Calculated properties

crystal & space group & system & theory & remark & result & measured \\
\hline
monoclinic SnGe$_{3}$O$_{8}$ & P2 & +2% uniaxial strain along [001] & PET-OMat-S (machine-learned potential) & - & V/N 10.3 Å³ per atom & - \\
cubic IrZn & Pm$\bar{3}$m & - & PET-OMat-S (machine-learned potential) & - & Voigt–Reuss–Hill shear modulus 84.40 GPa; Young's modulus E in the Hill approximation 222.6 GPa; elastic constant C$_{11}$ 274.9 GPa; elastic constant C$_{12}$ 169.1 GPa; elastic constant C$_{44}$ 115.4 GPa; polycrystalline Poisson's ratio ν (Hill average) 0.319 & - \\
Co & Fm-3m & - & DFT (LDA) & - & DOS within ~0.2 eV of E$_{F}$ 1.176 states/eV per atom; Fermi velocity averaged over the Fermi surface 3.655 10⁵ m/s; spin polarisation of the electronic states near the Fermi level -69.68 %; highest spin moment of any atom 1.611 Bohr magnetons & Co (cubic close-packed (fcc), nanocrystalline, Fm-3m): ordered moment = 1.8 μB (film, 21.6 nm, for Co, 300 K, SQUID magnetometry) \\
Janus SnSSe & - & +1.5% biaxial strain in the (0001) plane & PBE+D3(BJ) & - & conduction-band effective mass 0.31 m_0 & - \\
tetragonal FeCo$_{2}$CSn & P4/mmm & - & MACE-MPA-0 (machine-learned potential) & - & E$_{form}$ -0.01 eV/atom & - \\
cubic AlRu$_{2}$Mo & Fm$\bar{3}$m & - & DFT-r2SCAN & - & B$_{0}$ 264 GPa & - \\
SnSe & - & sheet, on the lattice of GeSe & r2SCAN+rVV10 & - & electron affinity χ 3.16 eV & - \\
cubic Sr$_{3}$BaF$_{8}$ & Pm$\bar{3}$m & - & DFT-PBEsol & - & conduction-band effective mass 0.51 m_0 & - \\
rhombohedral MoNbCN & R3m & -3% biaxial strain in the (0001) plane & WC & - & DOS within ~0.2 eV of E$_{F}$ 0.396 states/eV per atom; Fermi velocity averaged over the Fermi surface 5.378 10⁵ m/s; E$_{strain}$ 34.96 meV atom⁻¹; mean in-plane stress (negative in compression) -16.90 GPa & - \\
rhombohedral AlScN$_{2}$ & R$\bar{3}$m & - & DFT-PBEsol & - & hole eff. mass (directional harmonic avg.) 0.485 m_0 & - \\
trigonal CSi$_{3}$ & P3m1 & - & DFT (LDA) & - & DOS within ~0.2 eV of E$_{F}$ 0.221 states/eV per atom; Fermi velocity averaged over the Fermi surface 5.575 10⁵ m/s & - \\
cubic InOsBa$_{2}$O$_{6}$ & Fm$\bar{3}$m & - & DFT-PBEsol & not the ground state & polycrystalline Poisson's ratio ν (Hill average) 0.282; polycrystalline longitudinal sound velocity 5.724 km/s; polycrystalline transverse sound velocity 3.154 km/s; Debye temperature from elastic wave velocities 436.7 K & - \\